Computed values

When Se on the Te site (Se_{Te}) (8-fold site) in tetragonal Ni₆GeTe₂ [I4mm, tetragonal] (1 out of 8) is calculated with DFT-r2SCAN, the lattice constant a is 3.684 Å, the lattice constant c is 18.86 Å, the mean distance from the doped site to its 8 nearest neighbours is 2.502 Å and the change in volume per atom is -1.065 %. When rhombohedral ZnSrC₂O₆ [R-3, rhombohedral] is calculated with DFT-HSE06, the lattice constant a is 4.910 Å and the lattice constant c is 16.80 Å. We ran DFT-r2SCAN on As on the S site (As_{S}) in monoclinic ordered ZnS₀.₂₅Se₀.₅Te₀.₂₅ [Cm, monoclinic] (1 out of 4) and found that its lattice constant a is 13.48 Å, its lattice constant b is 4.021 Å, its lattice constant c is 7.012 Å, its mean distance from the doped site to its 4 nearest neighbours is 2.388 Å and its change in volume per atom is 0.688 %. We ran DFT-r2SCAN on Tl on the Al site (Tl_{Al}) in cubic AlAg₇ [Fm-3m, cubic] (1 out of 4) and found that its lattice constant a is 8.210 Å, its mean distance from the doped site to its 12 nearest neighbours is 2.987 Å and its change in volume per atom is 1.726 %. We ran DFT-r2SCAN on Zn substituting for In (next to 12 Cu, 1 In and 3 Mg) in MgCu8In3 [Cm] (1 in 9) and found that its lattice constant a is 8.565 Å, its lattice constant b is 4.939 Å, its lattice constant c is 8.589 Å, its mean distance from the doped site to its 16 nearest neighbours is 2.891 Å and its change in volume per atom is -0.890 %. When Si substituting for As in H2InAsO5 [P-1] (1 in 4) is calculated with DFT-HSE06, the lattice constant a is 5.577 Å, the lattice constant b is 5.665 Å, the lattice constant c is 6.816 Å, the mean distance from the doped site to its 4 nearest neighbours is 1.636 Å and the change in volume per atom is -0.767 %. We ran DFT-r2SCAN on Se on the P site (Se_{P}) (site 2 of 6) in triclinic Ga₂B₂P₃Sb [P1, triclinic] (1 out of 12) and found that its lattice constant a is 3.698 Å, its lattice constant b is 8.270 Å, its lattice constant c is 9.607 Å, its mean distance from the doped site to its nearest neighbour is 2.147 Å and its change in volume per atom is 1.256 %. We ran DFT-r2SCAN on tetragonal AlInMg [I4mm, tetragonal] and found that its lattice constant a is 3.134 Å and its lattice constant c is 12.79 Å. We ran DFT-r2SCAN on Ti substituting for Ta in TaWMoP3 [R3] (1 in 4) and found that its lattice constant a is 5.647 Å, its lattice constant c is 9.654 Å, its mean distance from the doped site to its 6 nearest neighbours is 2.461 Å and its change in volume per atom is -0.402 %. We ran DFT-r2SCAN on Cu on the Zn site (Cu_{Zn}) (site 2 of 2) in tetragonal ordered ZnSn₀.₅Ge₀.₅P₂ [I-4, tetragonal] (with 10% copper) and found that its lattice constant a is 5.537 Å, its lattice constant c is 11.00 Å, its mean distance from the doped site to its 4 nearest neighbours is 2.293 Å and its change in volume per atom is -0.757 %. When YWN3 [Ama2] is calculated with DFT-HSE06, the lattice constant a is 3.737 Å, the lattice constant b is 14.52 Å, the lattice constant c is 5.422 Å, the density is 7.105 g/cm³, the mean distance to the nearest neighbour is 1.940 Å and the shortest distance between two atoms is 1.785 Å. When Se on the O site (Se_{O}) (site 3 of 8) in triclinic bismuth tantalate (BiTaO₄) [P-1, triclinic] (1 out of 16) is calculated with DFT-HSE06, the lattice constant a is 5.745 Å, the lattice constant b is 7.955 Å, the lattice constant c is 7.758 Å, the mean distance from the doped site to its 2 nearest neighbours is 2.569 Å and the change in volume per atom is 5.881 %. When tetragonal TaCs₂SBr₅ [I4mm, tetragonal] is calculated with DFT-r2SCAN, the lattice constant a is 7.540 Å and the lattice constant c is 11.13 Å. When Co on the Ni site (Co_{Ni}) in cubic InNiLi₂ [F-43m, cubic] (with 25% cobalt) is calculated with DFT-r2SCAN, the lattice constant a is 6.183 Å and the mean distance from the doped site to its 8 nearest neighbours is 2.705 Å. We ran DFT-r2SCAN on In on the Ga site (In_{Ga}) (site 4 of 6) in triclinic ordered GaP₀.₅Sb₀.₅ [P1, triclinic] (1 out of 12) and found that its lattice constant a is 4.124 Å, its lattice constant b is 7.150 Å, its lattice constant c is 10.85 Å, its mean distance from the doped site to its 4 nearest neighbours is 2.641 Å and its change in volume per atom is 1.945 %. We ran DFT-PBEsol on Pt on the Co site (Pt_{Co}) (site 5 of 7) in trigonal Cu₄NiCo₇ [P3m1, trigonal] (with 14.3% platinum) and found that its lattice constant a is 2.528 Å, its lattice constant c is 24.46 Å, its mean distance from the doped site to its 12 nearest neighbours is 2.584 Å and its change in volume per atom is 5.615 %. When tetragonal Al₈CoSc₂ [P4/mmm, tetragonal] is calculated with DFT-r2SCAN, the lattice constant a is 4.094 Å and the lattice constant c is 10.74 Å. We ran DFT-PBEsol on N on the S site (N_{S}) (site 2 of 3) in monoclinic CeKSiS₄ [P2₁/m, monoclinic] (with 12.5% nitrogen) and found that its lattice constant a is 6.270 Å, its lattice constant b is 6.441 Å, its lattice constant c is 8.491 Å, its mean distance from the doped site to its nearest neighbour is 1.691 Å and its change in volume per atom is -4.565 %. When Sb on the Nb site (Sb_{Nb}) (3-fold site) in rhombohedral Nb₄Ba₅LiO₁₅ [R-3m, rhombohedral] (1 out of 4) is calculated with DFT-r2SCAN, the lattice constant a is 5.801 Å, the lattice constant c is 35.78 Å, the mean distance from the doped site to its 3 nearest neighbours is 1.938 Å and the change in volume per atom is -0.002 %. We ran DFT-HSE06 on P substituting for O (site 4 of 5) in Bi2Se3O10 [C2/c] (1 in 20) and found that its lattice constant a is 16.12 Å, its lattice constant b is 7.938 Å, its lattice constant c is 8.210 Å, its mean distance from the doped site to its nearest neighbour is 2.264 Å and its change in volume per atom is 4.374 %. We ran DFT-PBEsol on tetragonal SnPt₂Y₂ [P4/mbm, tetragonal] and found that its lattice constant a is 7.624 Å and its lattice constant c is 3.679 Å. We ran DFT-PBEsol on cubic CoRhMnGe [F-43m, cubic] and found that its lattice constant a is 5.847 Å. In the lab, CoRhMnGe (F-43m) shows a = 5.89 Å (LiMgPdSn-type (Y-type) cubic Heusler, 300 K, powder XRD). We ran DFT-HSE06 on Zr on the Fe site (Zr_{Fe}) (site 2 of 2) in β-iron disilicide (1 out of 16) and found that its lattice constant a is 9.943 Å, its lattice constant b is 7.720 Å, its lattice constant c is 7.734 Å, its mean distance from the doped site to its 8 nearest neighbours is 2.616 Å and its change in volume per atom is 2.675 %. When monoclinic Al₆Ni₃NbTa₂ [Cm, monoclinic] is calculated with DFT-r2SCAN, the lattice constant a is 10.17 Å, the lattice constant b is 2.872 Å and the lattice constant c is 12.69 Å.